{"formula": "ScAg2Zn", "sg": "Fm-3m", "xc": "optB88-vdW", "remark": "without LO-TO splitting", "highest-frequency Γ mode without LO–TO splitting [cm⁻¹]": 215}
{"formula": "AlFe₂Si", "sg": "P4/mmm", "case": "-3.6% biaxial strain parallel to (100), zero out-of-plane strain", "xc": "HSE06 hybrid DFT", "remark": "without LO-TO splitting", "highest-frequency Γ mode without LO–TO splitting [cm⁻¹]": 478}
{"formula": "AgBaGe₃", "sg": "I4mm", "xc": "DFT (PBEsol)", "remark": "without LO-TO splitting", "highest-frequency Γ mode without LO–TO splitting [cm⁻¹]": 200}
{"formula": "SnZn₂AuSr", "sg": "I4mm", "xc": "SevenNet-l3i5 (machine-learned potential)", "remark": "without LO-TO splitting", "highest-frequency Γ mode without LO–TO splitting [cm⁻¹]": 129}
{"formula": "WSnCaO₆", "sg": "P312", "xc": "HSE06 hybrid DFT", "remark": "without LO-TO splitting", "highest-frequency Γ mode without LO–TO splitting [cm⁻¹]": 803}
{"formula": "Al₂Zn₄Ba₂SiGe", "sg": "Amm2", "xc": "PET-MAD-S 1.6 (machine-learned potential)", "remark": "without LO-TO splitting", "highest-frequency Γ mode without LO–TO splitting [cm⁻¹]": 329}
{"formula": "NbAu₃Se₂Te₂", "sg": "Cmm2", "case": "in the unit cell of Ag₃NbSe₂Te₂", "xc": "SevenNet-0 (machine-learned potential)", "remark": "without LO-TO splitting", "highest-frequency Γ mode without LO–TO splitting [cm⁻¹]": 245}
{"formula": "Al₃CuNbTa", "sg": "R3m", "case": "-1% [11̄00] uniaxial strain", "xc": "DFT (PBEsol)", "remark": "without LO-TO splitting", "highest-frequency Γ mode without LO–TO splitting [cm⁻¹]": 554}
{"formula": "wurtzite zinc telluride", "case": "biaxially strained by +2% in the (112̄0) plane", "xc": "HSE06 hybrid DFT", "remark": "without LO-TO splitting", "highest-frequency Γ mode without LO–TO splitting [cm⁻¹]": 170, "measured": "unstrained ZnTe (F-43m): highest zone-centre phonon = 176.8 cm⁻¹ (inelastic neutron scattering at room temperature)"}
{"formula": "Ni3Si", "sg": "Pm-3m", "case": "+6.75% shear strain between [110] and [001]", "xc": "HSE06 hybrid DFT", "remark": "without LO-TO splitting", "highest-frequency Γ mode without LO–TO splitting [cm⁻¹]": 357}
{"formula": "As₂Se₃ (arsenic triselenide)", "sg": "C2/m", "case": "ε = -1.5% along [010], all other strain components zero", "xc": "r²SCAN+D3(BJ)", "remark": "without LO-TO splitting", "highest-frequency Γ mode without LO–TO splitting [cm⁻¹]": 256}
{"formula": "AuMoTi₂", "sg": "P4/mmm", "xc": "PET-MAD-S 1.6 (machine-learned potential)", "remark": "without LO-TO splitting", "highest-frequency Γ mode without LO–TO splitting [cm⁻¹]": 296}
{"formula": "Cd₅Se₃Te₂", "sg": "R3m", "case": "-1.5% [0001] uniaxial strain", "xc": "HSE06 hybrid DFT", "remark": "without LO-TO splitting", "highest-frequency Γ mode without LO–TO splitting [cm⁻¹]": 196}
{"formula": "Cd3Zn2S4Se", "sg": "R3m", "case": "-1.5% uniaxial strain along [11-20]", "xc": "DFT (PBEsol)", "remark": "without LO-TO splitting", "highest-frequency Γ mode without LO–TO splitting [cm⁻¹]": 331}
{"formula": "SnCuF₆", "sg": "P1̄", "case": "-1.5% [010] uniaxial strain", "xc": "r2SCAN meta-GGA", "remark": "without LO-TO splitting", "highest-frequency Γ mode without LO–TO splitting [cm⁻¹]": 611}
{"formula": "Tl3In2Cl2Br3", "sg": "Cm", "case": "-1.2% biaxial strain in the (001) plane", "xc": "DFT (PBEsol)", "remark": "without LO-TO splitting", "highest-frequency Γ mode without LO–TO splitting [cm⁻¹]": 130}